## orthorhombic Cu3Mn in Cmmm
DFT (PBEsol) results
remark: not the ground state
D(E) averaged from about 0.2 eV below to about 0.2 eV above EF: 0.468 states/eV per atom
average vF: 4.335 10⁵ m/s
spin polarisation near the Fermi level: -30.93 %
largest atomic spin magnetic moment: 3.253 Bohr magnetons

## Ru5Ir in P-6m2, +0.8% uniaxial strain along [1-100]
DFT (PBEsol) results
mean lateral strain ε_lat: -0.182 %

## fluorite-type Al2Pt
DFT (PBEsol) results
D(E) averaged from about 0.2 eV below to about 0.2 eV above EF: 0.392 states/eV per atom
average vF: 9.978 10⁵ m/s

## hexagonal Pb2Mo in P6422, [1-100] axis strained by -2.25%, remaining dimensions unchanged
DFT (PBEsol) results
mean nearest-neighbour (NN) spacing: 2.944 Å
minimum distance from Pb to its nearest neighbors: 2.941 Å
maximum distance from Pb to its first-shell neighbors: 3.764 Å

## rhombohedral ordered Sc0.5Ga0.5N in R-3m
DFT (PBEsol) results
remark: without LO-TO splitting
maximum zone-center phonon frequency (no LO-TO splitting): 638 1/cm

## Na2PdC2 in P-3m1, at 2.5 GPa
optB88-vdW results
calculated lowest direct bandgap: 0.893 eV
experimental value: Na2PdC2 (P-3m1) at ambient pressure: smallest direct gap 2.09 eV (powder, diffuse reflectance)

## CdMg3S2Se2 in P3m1, at 8 GPa
HSE06@PBE results
calculated band-gap energy: 2.85 eV

## monoclinic Li2SO4
r2SCAN meta-GGA results
minimum distance from S to its nearest neighbors: 1.478 Å
maximum distance from S to its first-shell neighbors: 1.483 Å